{"formula": "cotunnite HfO2", "sg": "Pnma", "xc": "TASK", "calculated minimum direct band gap [eV]": 4.645, "expt.": "HfO2 (monoclinic, P21/c): smallest direct gap = 5.61 eV (powder, 300 K, diffuse reflectance)"}
{"formula": "paraelectric LiNbO3", "sg": "R-3c, no. 167", "xc": "DFT-HSE06", "calculated minimum direct band gap [eV]": 4.113, "harmonic average of the effective mass of holes over crystal directions [m_0]": 1.672, "expt.": "LiNbO3 (R3c): smallest direct gap = 3.9 eV (single crystal, 298 K, direct transition)"}
{"formula": "rhombohedral CdS", "sg": "R3m, no. 160", "case": "under 3 GPa", "xc": "DFT-HSE06", "calculated minimum direct band gap [eV]": 2.266, "harmonic average of the effective mass of holes over crystal directions [m_0]": 0.398, "expt.": "CdS (P63mc) at ambient pressure: hole mass = 0.8 m_e (density-of-states); CdS (wurtzite, P63mc) at ambient pressure: band gap = 2.42 eV (at Γ)"}
{"formula": "orthorhombic Bi2WO6", "sg": "Aea2, no. 41", "case": "(001) in-plane biaxial strain of -4.5%", "xc": "DFT-HSE06", "calculated minimum direct band gap [eV]": 3.246, "strain energy [meV atom⁻¹]": 35.59, "mean biaxial stress (tension positive) [GPa]": -9.620}
{"formula": "monoclinic CuAl2S3I", "sg": "Cm, no. 8", "case": "+3% uniaxial strain parallel to [100]", "xc": "HSE03", "calculated minimum direct band gap [eV]": 2.631}
{"formula": "trigonal Ge2Sn4Se5Te", "sg": "P3m1, no. 156", "xc": "DFT-HSE06", "calculated minimum direct band gap [eV]": 0.508}
{"formula": "monoclinic C10H8", "sg": "P21/c, no. 14", "case": "under 1.5 GPa", "xc": "TASK", "calculated minimum direct band gap [eV]": 3.697, "expt.": "C10H8 (P21/c) at ambient pressure: band gap = 5.0 eV (lower end of the quoted range of measured gaps)"}
{"formula": "Ga4Al2PSb5", "sg": "R3", "case": "-3% biaxial strain in the (10-10) plane", "xc": "DFT-HSE06", "calculated minimum direct band gap [eV]": 0.527, "strain energy [meV atom⁻¹]": 20.58, "mean biaxial stress (tension positive) [GPa]": -3.936}
{"formula": "orthorhombic Mg5BeNiO8", "sg": "Immm, no. 71", "xc": "PBE0", "calculated minimum direct band gap [eV]": 4.318}
{"formula": "monoclinic HfPd2Se6", "sg": "C2/m, no. 12", "case": "(010) in-plane biaxial strain of +2%", "xc": "HISS", "calculated minimum direct band gap [eV]": 1.288}
{"formula": "tetragonal ScPb2TaO6", "sg": "I4/m, no. 87", "case": "under 6 GPa", "xc": "mBJ", "calculated minimum direct band gap [eV]": 3.545}
{"formula": "trigonal Ga3Cu3SeS5", "sg": "P31m, no. 157", "xc": "HISS", "calculated minimum direct band gap [eV]": 2.021}